First-principles data

A film with its surfaces parallel to the (111) planes of cadmium difluoride (ca. 10 Å thick, outermost fluorine exchanged for chlorine) was studied in r²SCAN, where its ionization energy equals 8.57 eV.

Within GGA-PBE, a zinc-blende ZnS(110) slab (film thickness 9.6 Å) is found to have an ionization energy of 6.06 eV. Experiment gives it an ionisation energy of 7.5 eV ((110) face, photoemission).

Within GGA-PBEsol, an YCuOS(11-20) slab (space group R3m, #160) (film thickness 9.5 Å) is found to have an ionization energy of 4.16 eV.

The (100) surface of scandium indium aluminum nitride Sc3In2AlN6 (space group C2/m, #12) (film thickness 9.5 Å) was studied in revPBE, where its ionization energy equals 3.62 eV.

A 2D sheet of thallium monofluoride was studied in HSE03, where its ionization energy equals 6.30 eV.

Within r²SCAN+rVV10, a 2D sheet of BiSb5Se2Te7 (space group Cm, #8) (1-layer slab) (remark: doubtful) is found to have an ionization energy of 5.28 eV.

Within HSE06@PBE, an α-cristobalite silicon(IV) oxide(001) slab (film thickness 5.3 Å) is found to have an ionization energy of 9.34 eV. In experiments on SiO2 (amorphous), the ionisation energy is 9.4 eV.

Within DFT-LDA, a 2D sheet of Sn4S5Se3 (space group P3m1, #156) (1-layer slab) (remark: doubtful) is found to have an ionization energy of 6.34 eV.

A film with its surfaces parallel to the (001) planes of germanium(IV) oxide (ca. 7 Å thick, outermost germanium exchanged for titanium) was studied in SCAN, where its ionization energy equals 5.76 eV.

Within PBE+D4, the (11-20) surface of gallium aluminum nitride GaAlN2 (space group R3m, #160) (film thickness 7.8 Å) is found to have an ionization energy of 5.60 eV.

Within PBE+D3(BJ), the (11-20) surface of La2O2Se (space group P-3m1) (8.1 Å film) is found to have an ionization energy of 4.00 eV.

a Cd3SeS2(100) slab (space group Imm2, #44) (film thickness 6.3 Å) was studied in HSE06@PBE, where its ionization energy equals 6.41 eV.